Within r2SCAN+rVV10, AgCuI2 (I-42d) is found to have a volume of 30.4 Å3/atom.
Within r2SCAN+rVV10, TaSbO4 (Cc) is found to have a volume of 13.5 Å3/atom. In the lab, TaSbO4 (Pnna) shows a volume of 13.37 Å³/atom (diffraction).
Within r²SCAN, ordered LiMg0.5Hg0.5 (F-43m) is found to have a volume of 18.2 Å3/atom.
Within r²SCAN, BaSr2Ca (P4/mmm) is found to have a volume of 55.5 Å3/atom.
Li5Pt (P6/mmm) was studied in r²SCAN, where its volume equals 15.0 Å3/atom.
Within r2SCAN+rVV10, ScNbO2F4 (Amm2) is found to have a volume of 15.8 Å3/atom.
Within r²SCAN, TaMoSe4 (P-6m2) is found to have a volume of 22.6 Å3/atom.
half-Heusler ScNiBi (F-43m) was studied in r2SCAN+rVV10, where its volume equals 19.7 Å3/atom.
ThSbAs (I4/mmm) was studied in r²SCAN, where its volume equals 26.9 Å3/atom.
half-Heusler LiMgP (F-43m) was studied in r2SCAN+rVV10, where its volume equals 17.8 Å3/atom.
ordered K0.5Na0.5AlH4 (R-3m) was studied in r2SCAN+rVV10, where its volume equals 13.2 Å3/atom.
Within r2SCAN+rVV10, Rb2Bi2S3F2 (C2/m) is found to have a volume of 24.7 Å3/atom.
Within r²SCAN, ordered Cs0.5Li0.5ReO4 (P-3m1) is found to have a volume of 19.1 Å3/atom.
Within r²SCAN, LuRhO3 perovskite is found to have a volume of 11.1 Å3/atom.
Within GGA-PBEsol, HfWB2 (Amm2) is found to have a volume of 11.2 Å3/atom.
Sc2OSe2 (I4/mmm) was studied in r²SCAN, where its volume equals 22.5 Å3/atom.
BaCaCdBiAs (Cmc21) was studied in HSE, where its volume equals 32.2 Å3/atom.
KBi2Po2 (R-3m) was studied in r2SCAN+rVV10, where its volume equals 38.5 Å3/atom.
BeO (I4/m) was studied in r²SCAN, where its volume equals 8.0 Å3/atom. Experiment gives BeO (P63mc) a volume of 6.90 Å³/atom (diffraction).
RbBa2YS4 (R-3m) was studied in r²SCAN, where its volume equals 31.1 Å3/atom.
SrPd3H2 (R-3m) was studied in r²SCAN, where its volume equals 14.2 Å3/atom.
Na2PdCl4 (C2/m) was studied in r2SCAN+rVV10, where its volume equals 23.2 Å3/atom. When Na2PdCl4 (P4/ncc) is measured, the volume is 24.56 Å³/atom (diffraction).
Within r²SCAN, MgRhAs (F-43m) is found to have a volume of 17.5 Å3/atom.
Sr4Au3 (I-43d) was studied in r²SCAN, where its volume equals 31.8 Å3/atom.